{"compound": "ScAlO3 perovskite", "space_group": "Pnma", "method": "HSE", "K_HSE06 [GPa]": 229, "HSE06 shear modulus G [GPa]": 131, "modulus of elasticity (HSE06) [GPa]": 330, "measured": "bulk modulus = 218 GPa (isothermal equation of state from diffraction to 5.2 GPa), shear modulus = 140 GPa (perovskite, isotropic aggregate value)"}
{"compound": "Al3Hf2", "space_group": "Fdd2, no. 43", "method": "r²SCAN", "heat of formation [eV atom⁻¹]": -0.48}
{"compound": "α-Ta5Si3", "space_group": "I4/mcm, no. 140", "method": "GGA-PBEsol", "density ρ [g/cm3]": 13.17, "formation energy ΔEcp relative to the most competing phases [meV atom⁻¹]": 41, "DOS at the Fermi level [per eV per atom]": 0.48, "measured": "density = 13.06 g/cm³ (given as specific gravity)"}
{"compound": "Al2ScB6", "space_group": "P6/mmm, no. 191", "method": "r²SCAN", "density ρ [g/cm3]": 3.38, "formation energy ΔEcp relative to the most competing phases [meV atom⁻¹]": 38, "atomisation energy per atom [eV atom⁻¹]": 5.71, "DOS at the Fermi level [per eV per atom]": 0.18}
{"compound": "C40 NbSi2", "space_group": "P6222", "method": "r²SCAN", "density ρ [g/cm3]": 5.67, "formation energy ΔEcp relative to the most competing phases [meV atom⁻¹]": -125, "atomisation energy per atom [eV atom⁻¹]": 5.78, "DOS at the Fermi level [per eV per atom]": 0.34, "measured": "density = 5.5 g/cm³ (hexagonal)"}
{"compound": "ZnInGaS4", "space_group": "I-4", "method": "r²SCAN", "atomic volume [Å^3/atom]": 22.8}
{"compound": "HfVAs", "space_group": "Pnma", "method": "r²SCAN", "remark": "the magnetic order is undecided", "total magnetic moment per atom [μ_B/atom]": 0.00}
{"compound": "Ni12VGe3", "space_group": "Im-3m, no. 229", "method": "r²SCAN", "compression modulus [GPa]": 220}